Calculated properties

Task: estimate the DFT-PBE result for B<sub>2</sub>CoNi (space group Pmn2<sub>1</sub>) (uniaxial strain ε = -0.5% along [100]).
Answer: mean density of states in a window of roughly ±0.2 eV centred on E<sub>F</sub> 0.461 states/eV per atom, strain energy 0.159 meV atom⁻¹ and σ<sub>uniaxial</sub> (tensile > 0) -1.482 GPa

Q: What does DFT (LDA) give for Be (space group P63/mmc) (at 16 GPa)?
A: The mean density of states in a window of roughly ±0.2 eV centred on E<sub>F</sub> is 0.054 states/eV per atom, the intraband plasma frequency ω<sub>p</sub> (isotropic average) is 5.857 eV, the basal-plane Drude plasma energy ħω_p is 6.271 eV, the ħω_p,c is 4.925 eV, the directionally averaged resistivity–mean free path product is 18.38 10⁻¹⁶ Ω m² and the ρλ figure of merit for basal-plane transport is 16.35 10⁻¹⁶ Ω m².

Task: estimate the SCAN result for GeMn<sub>2</sub>Ni<sub>4</sub>Zn (space group C2/m).
Answer: mean density of states in a window of roughly ±0.2 eV centred on E<sub>F</sub> 0.396 states/eV per atom, spin polarization around the Fermi energy 2.85 % and largest local magnetic moment (spin contribution) 3.606 Bohr magnetons

Task: estimate the WC result for Na<sub>2</sub>Zn (space group I4/mcm).
Answer: mean density of states in a window of roughly ±0.2 eV centred on E<sub>F</sub> 0.420 states/eV per atom

Task: estimate the DFT-r2SCAN result for InPtY (space group P-62m).
Answer: mean density of states in a window of roughly ±0.2 eV centred on E<sub>F</sub> 0.653 states/eV per atom

Task: estimate the DFT-PBEsol result for CoFeNiPt (space group Pmm2) (uniaxial strain ε = +1.6% along [010]).
Answer: mean density of states in a window of roughly ±0.2 eV centred on E<sub>F</sub> 1.022 states/eV per atom, avg. Fermi velocity v<sub>F</sub> 2.764 10⁵ m/s, spin polarization around the Fermi energy -61.06 %, largest local magnetic moment (spin contribution) 2.753 Bohr magnetons, strain energy 1.081 meV atom⁻¹ and σ<sub>uniaxial</sub> (tensile > 0) 2.067 GPa

Q: What does DFT-PBEsol give for GeSi<sub>5</sub>W<sub>3</sub> (space group Cm) (applied [001]–[010] shear of +4.5%) (remark: doubtful)?
A: The mean density of states in a window of roughly ±0.2 eV centred on E<sub>F</sub> is 0.124 states/eV per atom.

Task: estimate the DFT-PBE result for AlAsGaN (space group Pmm2) (applied [001]–[100] shear of +5.4%).
Answer: mean density of states in a window of roughly ±0.2 eV centred on E<sub>F</sub> 0.168 states/eV per atom, avg. Fermi velocity v<sub>F</sub> 4.720 10⁵ m/s, strain energy 10.58 meV atom⁻¹ and shear stress τ 3.776 GPa

Task: estimate the DFT-PBE result for PtNiGe2 (space group Pmc21) (+3.6% biaxial strain in the (001) plane, other dimensions held).
Answer: mean density of states in a window of roughly ±0.2 eV centred on E<sub>F</sub> 0.351 states/eV per atom and mean biaxial stress (tension positive) 8.202 GPa

Q: What does vdW-DF-cx give for B2 MoTa?
A: The mean density of states in a window of roughly ±0.2 eV centred on E<sub>F</sub> is 0.577 states/eV per atom and the avg. Fermi velocity v<sub>F</sub> is 8.185 10⁵ m/s.

Q: What does DFT-PBEsol give for FeNi (space group R-3m)?
A: The mean density of states in a window of roughly ±0.2 eV centred on E<sub>F</sub> is 0.911 states/eV per atom, the avg. Fermi velocity v<sub>F</sub> is 3.434 10⁵ m/s, the spin polarization around the Fermi energy is -45.78 % and the largest local magnetic moment (spin contribution) is 2.379 Bohr magnetons.
Measurements on FeNi (alloy, Fm-3m) find an ordered moment of 2.6 μB (for Fe, neutron diffuse scattering).

Q: What does BLYP give for AlGaNP (space group Pmm2) (remark: doubtful)?
A: The mean density of states in a window of roughly ±0.2 eV centred on E<sub>F</sub> is 0.026 states/eV per atom.